r2SCAN predicts that LaIr4B4 (P42/n) has a cell parameter a of 7.719 Å and a lattice parameter c of 3.959 Å. Experiment gives LaIr4B4 (P42/n) a = 7.672, c = 3.974 Å (diffraction). LDA gives Zr-doped wurtzite AlN with Zr on 6.25% of cation sites and charge-compensating vacancies on 2.08% of cation sites ((0001) film at +1% biaxial strain, one quasi-random Al44Zr3N48 cell) (remark: not checked against measurements) an a-axis lattice constant of 3.165 Å and a lattice constant c of 4.881 Å.